Computed values

Formula, Space group, Case, Functional, Remark, Highest Γ-point phonon frequency [1/cm], experimental value
γ-H4NBr, P4/nmm, -, r2SCAN+D3(BJ), without LO-TO splitting, 3268, "H4NBr (phase II, disordered cubic (CsCl type), P-43m): highest zone-centre phonon = 3135 cm⁻¹ (single crystal, 300 K, F2 N-H stretch (nu3), highest Raman-active fundamental, Raman scattering)"
CsVN2, Fd-3m, -, optB88-vdW, without LO-TO splitting, 1015, -
PbSi2CGe2, "Imm2, orthorhombic", -, PET-MAD-S 1.6 (machine-learned potential), without LO-TO splitting, 900, -
TaCo2Al, "Fm-3m, cubic", "-2.25% biaxial strain in (001), no Poisson relaxation", r²SCAN, without LO-TO splitting, 356, -
rocksalt ScSe, "Fm-3m, cubic", "+1.5% biaxial strain in (110), no Poisson relaxation", SevenNet-l3i5 (machine-learned potential), without LO-TO splitting, 220, -
GaAl2Sb3, "P31m, trigonal", -, r²SCAN, without LO-TO splitting, 320, -
HfZrNbTe6, "P3m1, trigonal", -, r2SCAN+rVV10, without LO-TO splitting, 238, -
TiF, R-3m, -, r2SCAN+D3(BJ), without LO-TO splitting, 541, -
Pd4S, "P-42_1c, tetragonal", under uniaxial strain of +2.4% in the [100] direction, PET-OMat-S (machine-learned potential), without LO-TO splitting, 297, -
Rb4Li2BiSb, "Amm2, orthorhombic", -, r²SCAN, without LO-TO splitting, 427, -
YScIn2N4, "I4/mmm, tetragonal", -, HSE, without LO-TO splitting, 511, -
rocksalt YN, -, "+1.5% biaxial strain in (001), no Poisson relaxation", GGA-PBEsol, without LO-TO splitting, 212, -
MoB4, P63/mmc, -, r²SCAN, without LO-TO splitting, 938, -
Ru, -, -, GGA-PBEsol, without LO-TO splitting, 266, -
B1 PbTe, -, -, SG4, without LO-TO splitting, 53, "highest zone-centre phonon = 31.46 cm⁻¹ (rocksalt, 296 K, inelastic neutron scattering)"
MgCdZn5Te7, R3m, -, r²SCAN, without LO-TO splitting, 288, -
Rb2LiAlF6, P-3m1, -, AM05, without LO-TO splitting, 686, -
Sr2CdPbS4, P2/m, -, GGA-PBEsol, without LO-TO splitting, 264, -
BN, F-43m, +3.6% uniaxial strain along [001], non-SCC DFTB (tight binding), without LO-TO splitting, 838, "unstrained BN (zinc blende (cubic), F-43m): highest zone-centre phonon = 1056 cm⁻¹ (Raman scattering)"
Cu3AsSe4, I-42m, +1.5% shear strain between [110] and [001], r²SCAN, without LO-TO splitting, 228, -
Ge3Pb3C2, "Pmm2, orthorhombic", -, HISS, without LO-TO splitting, 721, -
Hf2Mn3Ir, "R-3m, rhombohedral", -, r²SCAN, not the ground state; without LO-TO splitting, 367, -
TaPt, "Cmcm, orthorhombic", +3% (010) biaxial strain, PET-OMAD-S (machine-learned potential), without LO-TO splitting, 163, -
Ca2MgTe3, "P-3m1, trigonal", -, PET-OMAD-S (machine-learned potential), without LO-TO splitting, 250, -